{"formula": "Bi2RbCsS4", "sg": "C2", "case": "(100) face, 7.8 Å thin film", "xc": "mBEEF", "electron affinity χ [eV]": 2.46}
{"formula": "TaZn2Al5", "sg": "C2/m", "xc": "DFT-PBEsol", "formation energy from the elements [eV per atom]": -0.08}
{"formula": "AlIrMo", "sg": "Imma", "case": "(100) face, 13.7 Å thin film", "xc": "DFT (r2SCAN)", "density of states N(E) averaged over approximately EF ± 0.2 eV [states/eV per atom]": 0.611}
{"formula": "wolframite-type WMgO4", "sg": "P2/c", "case": "As_O (next to 1 W), site fraction 1/16", "xc": "DD-PBE0", "calculated maximum gap around the Fermi energy [eV]": 2.569, "calculated E_LUMO − E_HOMO [eV]": 2.569, "total magnetic moment per cell [μ_B]": 1, "largest local spin magnetic moment μ_spin [μ_B]": 0.675, "experimental value": "undoped WMgO4 (wolframite, monoclinic, P2/c): band gap = 4.06 eV"}
{"formula": "In5Ti4Sc", "sg": "P4/mmm", "case": "(110) face, 8.5 Å thin film", "xc": "hybrid DFT (HSE06)", "calculated energy gap [eV]": 0.00}
{"formula": "Ba4CuAu2", "sg": "C2/m", "xc": "DFT (r2SCAN)", "density of states N(E) averaged over approximately EF ± 0.4 eV [states/eV per atom]": 0.761, "G_Hill [GPa]": 9.82, "isotropic Young's modulus in the Voigt–Reuss–Hill (VRH) scheme [GPa]": 25.43, "νH": 0.294, "polycrystalline longitudinal elastic wave velocity vl [km s⁻¹]": 2.364, "aggregate shear-wave velocity VS [km s⁻¹]": 1.277}
{"formula": "Al5V", "case": "(10-10) surface slab, ~13 Å thick ({11-20} of the parent hexagonal lattice)", "xc": "DFT (r2SCAN)", "remark": "doubtful", "density of states N(E) averaged over approximately EF ± 0.2 eV [states/eV per atom]": 0.393, "spin polarisation near the Fermi level [%]": -1.56, "largest local spin magnetic moment μ_spin [μ_B]": 2.500}
{"formula": "Li7VN4", "sg": "P42/nmc", "case": "neutral N-on-Li antisite (next to 4 Li, 4 N and 2 V), 48-atom cell, from the pure elements", "xc": "DFT (LDA)", "remark": "doubtful: it includes the strain energy of another functional's geometry", "energy of formation [eV]": 2.87}
{"formula": "Zr2TiSe3Te3", "sg": "P3m1", "case": "P substituting for Se (site 3 of 3), 1 in 12", "xc": "SOGGA", "density of states N(E) averaged over approximately EF ± 0.4 eV [states/eV per atom]": 0.320}
{"formula": "Pt5S5Se4Te", "sg": "P3m1", "case": "S_Pt⁰ (site 1 of 5), periodic cell with 45 atoms", "xc": "TM", "density of states N(E) averaged over approximately EF ± 0.4 eV [states/eV per atom]": 0.234}
{"formula": "YbZnPb", "case": "(10-10) film, about 8 Å thick", "xc": "hybrid DFT (HSE06)", "calculated energy gap [eV]": 0.00}
{"formula": "PbLiCsSe2", "case": "(001) surface slab, approximately 10 Å thick, indexed in the ordered unit cell, with K on the outermost Cs sites", "xc": "mTASK", "calculated energy gap [eV]": 2.96}
{"formula": "GaInAsSb", "sg": "I212121", "xc": "DFT-PBEsol", "lattice constant a [Å]": 6.101, "cell length b [Å]": 6.105, "lattice parameter c [Å]": 12.14}
{"formula": "Cu2CdSnSe2Te2", "sg": "Fmm2", "case": "I substituting for Te, 1 in 8", "xc": "DFT (r2SCAN)", "lattice constant a [Å]": 8.559, "cell length b [Å]": 8.567, "lattice parameter c [Å]": 12.07, "average distance from the dopant site to its 4 nearest neighbors [Å]": 2.875, "relative change in mean atomic volume [%]": 1.141}
{"formula": "BiIn2SbTe4", "sg": "P2/m", "case": "P_Te (next to 2 Bi, 3 In and 1 Sb), site fraction 1/16", "xc": "MS1", "remark": "doubtful: it includes the strain energy of another functional's geometry", "energy of substitution [eV]": 0.67}
{"formula": "MnTi9Ge7", "sg": "P1", "case": "intermediate pair configuration", "xc": "DFT-PBEsol", "density of states N(E) averaged over approximately EF ± 0.4 eV [states/eV per atom]": 0.709, "spin polarisation near the Fermi level [%]": 4.29, "total magnetic moment per cell [μ_B]": 3.443, "largest local spin magnetic moment μ_spin [μ_B]": 2.230, "pair association energy (negative favors association) [eV]": 0.307}